Computed values

rhombohedral ordered In₀.₅GaAl₀.₅S₃ (No. 146); DFT-PBE (remark: doubtful: it includes the strain energy of another functional's geometry); heat of formation -0.65 eV per atom
tetragonal ordered Sc₀.₅In₀.₅N (No. 123), under uniaxial strain of +1% in the [001] direction; DFT-PBE; strain energy 0.790 meV per atom; σ (uniaxial, tension positive) 2.027 GPa
hexagonal ordered W₀.₅Mo₀.₅N (No. 194), under uniaxial strain of -0.75% in the [0001] direction; DFT-PBEsol; cell volume per atom 9.9 Å³ per atom
orthorhombic Nb₂Pd₃Te₈ (No. 55); DFT-PBEsol; cell volume per atom 26.2 Å³ per atom
rock-salt YS (Fm-3m); DFT-PBE; cell volume per atom 21.1 Å³ per atom; vs observed: volume 20.65 Å³/atom (diffraction)
3C-silicon carbide, under uniaxial strain of +2% in the [110] direction; vdW-DF-cx; calculated smallest direct gap 4.318 eV; vs observed: unstrained SiC (cubic, F-43m): smallest direct gap 6.0 eV (300 K)
orthorhombic Fe₂NiPt (No. 65); PET-OMat-S (machine-learned potential); heat of formation -0.14 eV per atom
tetragonal BaLiO₆V₂ (No. 123); PBE+U; magnetic moment per atom 0.10 μ_B/atom
rhombohedral ordered GaTe₀.₅Se₀.₅ (No. 160), biaxially strained by -1.2% in the (0001) plane; PET-OMAD-S+D3(BJ) (machine-learned potential); softest optical mode frequency at q = 0 (negative if unstable) 41.34 1/cm
monoclinic Ge₂NbSi₆Ti₂Zr (No. 5); DFT-r2SCAN; DOS near E_F (about ±0.4 eV) 0.265 states/eV per atom
trigonal ordered Ge₀.₇₅Si₀.₂₅ (No. 156), under uniaxial strain of +1.2% in the [1-100] direction; DFT-PBE; cell volume per atom 23.2 Å³ per atom
trigonal LiOSY (No. 156); DFT-PBE; ρ_calc 3.337 g/cm³; average nearest-neighbor distance 2.186 Å; unit-cell parameter a 3.920 Å; unit cell dimension c 5.380 Å; mean distance between the sulfur site and the 3 closest atoms 2.310 Å
trigonal O₆TiZr₂ (No. 164); DFT-PBEsol; calculated energy band gap 1.81 eV
rhombohedral OZr₃ (No. 155); PET-MAD-S 1.6 (machine-learned potential); cell volume per atom 18.0 Å³ per atom; vs observed: OZr3 (R-3c): volume 17.83 Å³/atom (diffraction)
rhombohedral ordered CdSe₀.₂₅Te₀.₇₅ (No. 160); DFT-PBE; cell volume per atom 34.6 Å³ per atom
trigonal ordered ZnSe₀.₅Te₀.₅ (No. 156); PET-OMat-S (machine-learned potential) (remark: without LO-TO splitting); ω_max(Γ) 197 1/cm
monoclinic ordered Mg₀.₅Cd₀.₅CuO₂ (No. 6), applied [010]–[100] shear of +2.4%; DFT-PBEsol; magnetic moment per atom 0.14 μ_B/atom
rhombohedral BaTiO3 (R3m); DFT-PBE; total energy with respect to the C2221 structure -2.46 meV per atom
cubic BaZrO3 (Pm-3m), +1% biaxial strain in the (111) plane; DFT-PBE; calculated smallest direct gap 3.260 eV; vs observed: unstrained BaZrO3 (cubic perovskite, Pm-3m): smallest direct gap 5.3 eV (Gamma-Gamma)
hexagonal CdS (cadmium sulphide) (No. 186); DFT-PBEsol; conduction-band effective mass 0.11 m₀; vs observed: CdS (wurtzite, zincblende): electron mass 0.21 m_e (300 K)
In2ScAlO6 (Cm); DFT (LDA); calculated energy band gap 2.04 eV
rock-salt aluminum nitride; DFT-PBE; mean clamped-ion dielectric constant 5.184; vs observed: AlN (P63mc): electronic permittivity 4.6
orthorhombic ordered W₀.₅Mo₀.₅IrO₄ (No. 47); MACE-MPA-0 (machine-learned potential) (remark: doubtful: it relaxed to a cell whose proportions differ from the given one's by over 8%); VRH shear modulus G 77.31 GPa; Young's modulus E in the Hill approximation 208.1 GPa
zeta-Mn2N (Pbcn), +1.2% uniaxial strain along [001]; DFT-PBE; calculated energy band gap 0.00 eV
tetragonal AlH₄Tl (No. 119); MACE-MPA-0 (machine-learned potential); softest optical mode frequency at q = 0 (negative if unstable) -285.9 1/cm
cubic ordered Na₁.₅Li₀.₅O (No. 224); PBEsol+D3(BJ) (remark: doubtful: it includes the strain energy of another functional's geometry); heat of formation -1.40 eV per atom
hexagonal Fe₃LaSn₂ (No. 191); DFT-r2SCAN; calculated energy band gap 0.00 eV
orthorhombic ordered Ga₀.₇₅In₀.₂₅P₀.₇₅Sb₀.₂₅ (No. 25); DFT-r2SCAN; calculated energy band gap 0.46 eV
zinc-blende GaAs (F-43m); DFT-r2SCAN; B_0 73 GPa; vs observed: bulk modulus 75 GPa (cubic)
monoclinic Au₂Bi₃Ga₂Sb (No. 6); MACE-MPA-0 (machine-learned potential) (remark: without LO-TO splitting); ω_max(Γ) 134 1/cm
B2 TiRu (Pm-3m), +1.2% uniaxial strain along [110]; PET-OMat-S (machine-learned potential); strain energy 1.652 meV per atom; σ (uniaxial, tension positive) 3.009 GPa
rhombohedral Co₂NiRuSi₄ (No. 166), under uniaxial strain of -2.4% in the [11-20] direction; DFT-PBE; DOS near E_F (about ±0.2 eV) 0.390 states/eV per atom; strain energy 3.402 meV per atom; σ (uniaxial, tension positive) -3.921 GPa